Simulation summary

* NbWSe4 (Pm): r2SCAN+rVV10 atomic volume 21.3 Å3/atom
* Ag2ZnGeS4 (I-42m): r2SCAN+rVV10 atomic volume 21.1 Å3/atom
* MnPdTe4 (C2/m): r2SCAN+rVV10 formation enthalpy -0.35 eV atom⁻¹
* Sr2YTaO6 (I4/m): r2SCAN atomic volume 14.1 Å3/atom; vs observed: Sr2YTaO6 (P21/c): volume 14.04 Å³/atom (293 K, diffraction)
* Cu2BeSnTe4 (I-42m): r2SCAN+rVV10 total magnetic moment per atom 0.00 μB per atom
* Ca2AgZn3 (Cm): r2SCAN total magnetic moment per atom 0.00 μB per atom
* Tm3Al4 (Immm), interstitial H: r2SCAN (remark: 4f moments left out) binding energy for single-H insertion 0.85 eV, change in cell volume induced by one extra hydrogen atom 1.1 Å³, H-induced change in net cell magnetic moment (one atom added) -1.24 Bohr magnetons
* Hf3ZrO8 (P1): r2SCAN self-trapped electron level depth 1.35 eV, self-trapping energy of the electron polaron 0.44 eV, self-trapping energy EST of an electron polaron on a metal or metalloid atom 0.44 eV
* Ge32PoSe31 (Pm-3m): r2SCAN ρ 5.76 g/cm3, decomposition energy (negative if stable) 108 meV atom⁻¹, E_coh 3.32 eV atom⁻¹
* melilite-type Ca2ZnSi2O7, (1 0 1) facet: r2SCAN+rVV10 electron affinity (semilocal DFT) 1.93 eV, semilocal ionisation potential IP = E_vac − EV 6.62 eV
* Sc4CSe3 (R-3m): r2SCAN formation enthalpy -1.57 eV atom⁻¹
* alpha-Ta2C: rev-vdW-DF2 formation enthalpy -0.64 eV atom⁻¹; vs observed: formation enthalpy -51 kcal/mol, or -0.737 eV/atom (298 K)